When Sn substituting for Si in 2H-SiC (space group P63mc) (1 in 24) is calculated with PBEsol, the strong optical absorption onset E<sub>onset</sub> at 10 μm⁻¹ is 4.619 eV, the power reflection coefficient at 589 nm is 23.35 %, the refractive index at 589 nm is 2.870, the optical constant k at λ = 589 nm is 0.000, the refractive index at 193 nm is 3.665 and the optical constant k at λ = 193 nm is 2.929.
We ran r²SCAN on Al2 Ge1 Mg1 N4 (space group Amm2, orthorhombic) and found that its strong optical absorption onset E<sub>onset</sub> at 10 μm⁻¹ is 4.439 eV, its power reflection coefficient at 589 nm is 14.61 %, its refractive index at 589 nm is 2.237, its optical constant k at λ = 589 nm is 0.030, its refractive index at 193 nm is 2.825 and its optical constant k at λ = 193 nm is 0.825.
In the lab, ZnP2 (P41212) shows a refractive index of 3.28 (single crystal, at 632.8 nm, in the basal plane, 293 K). When ZnP<sub>2</sub> (zinc diphosphide) (space group Pna2<sub>1</sub>, orthorhombic) is calculated with B1WC, the strong optical absorption onset E<sub>onset</sub> at 10 μm⁻¹ is 3.117 eV, the power reflection coefficient at 589 nm is 26.89 %, the refractive index at 589 nm is 3.154, the optical constant k at λ = 589 nm is 0.000, the refractive index at 193 nm is 2.600 and the optical constant k at λ = 193 nm is 2.520.
We ran MN15-L on Al1 In3 N6 Sc2 (space group P31m, trigonal) and found that its strong optical absorption onset E<sub>onset</sub> at 10 μm⁻¹ is 3.322 eV, its power reflection coefficient at 589 nm is 19.38 %, its refractive index at 589 nm is 2.555, its refractive index at 193 nm is 2.304 and its optical constant k at λ = 193 nm is 1.816.
We ran TASK on Mg2Hg3SSe4 (space group Cm) and found that its strong optical absorption onset E<sub>onset</sub> at 10 μm⁻¹ is 2.340 eV, its power reflection coefficient at 589 nm is 20.72 %, its refractive index at 589 nm is 2.616, its optical constant k at λ = 589 nm is 0.350, its refractive index at 193 nm is 2.162 and its optical constant k at λ = 193 nm is 0.393.
We ran HSE06 on Bi4 In1 O12 Y3 (space group P1, triclinic) and found that its strong optical absorption onset E<sub>onset</sub> at 10 μm⁻¹ is 4.492 eV, its power reflection coefficient at 589 nm is 14.99 %, its refractive index at 589 nm is 2.264, its optical constant k at λ = 589 nm is 0.000, its refractive index at 193 nm is 2.436 and its optical constant k at λ = 193 nm is 1.353.
When Ag1 Al2 B2 Na3 S8 (space group C2, monoclinic) is calculated with PBEsol, the strong optical absorption onset E<sub>onset</sub> at 10 μm⁻¹ is 3.281 eV, the power reflection coefficient at 589 nm is 19.43 %, the refractive index at 589 nm is 2.577, the optical constant k at λ = 589 nm is 0.000, the refractive index at 193 nm is 2.311 and the optical constant k at λ = 193 nm is 1.970.
We ran HSE06 on La1 N4 Na2 Tc1 (space group C2, monoclinic) and found that its strong optical absorption onset E<sub>onset</sub> at 10 μm⁻¹ is 2.677 eV, its power reflection coefficient at 589 nm is 23.21 %, its refractive index at 589 nm is 2.859, its optical constant k at λ = 589 nm is 0.000, its refractive index at 193 nm is 2.376 and its optical constant k at λ = 193 nm is 1.355.
We ran r²SCAN on ordered PbMg<sub>0.5</sub>Cd<sub>0.5</sub>SnSe<sub>3</sub> (space group C2, monoclinic) and found that its strong optical absorption onset E<sub>onset</sub> at 10 μm⁻¹ is 1.509 eV, its power reflection coefficient at 589 nm is 45.60 %, its refractive index at 589 nm is 4.753, its optical constant k at λ = 589 nm is 1.361, its refractive index at 193 nm is 1.395 and its optical constant k at λ = 193 nm is 1.695.
When BeO (bromellite, P63mc) is measured, the refractive index is 1.728 (single crystal, birefringent). When beta-beryllium monoxide is calculated with r²SCAN, the strong optical absorption onset E<sub>onset</sub> at 10 μm⁻¹ is 8.879 eV, the power reflection coefficient at 589 nm is 6.250 %, the refractive index at 589 nm is 1.667, the optical constant k at λ = 589 nm is 0.000, the refractive index at 193 nm is 1.794 and the optical constant k at λ = 193 nm is 0.000.
When Ba2Sr2SnS5 (space group Cm) is calculated with r²SCAN, the strong optical absorption onset E<sub>onset</sub> at 10 μm⁻¹ is 1.880 eV, the refractive index at 193 nm is 2.007 and the optical constant k at λ = 193 nm is 1.333.
When O8 Se1 Te3 (space group Pm, monoclinic) is calculated with RS-DDH, the strong optical absorption onset E<sub>onset</sub> at 10 μm⁻¹ is 5.407 eV, the power reflection coefficient at 589 nm is 12.37 %, the refractive index at 589 nm is 2.085, the optical constant k at λ = 589 nm is 0.000, the refractive index at 193 nm is 2.906 and the optical constant k at λ = 193 nm is 1.024.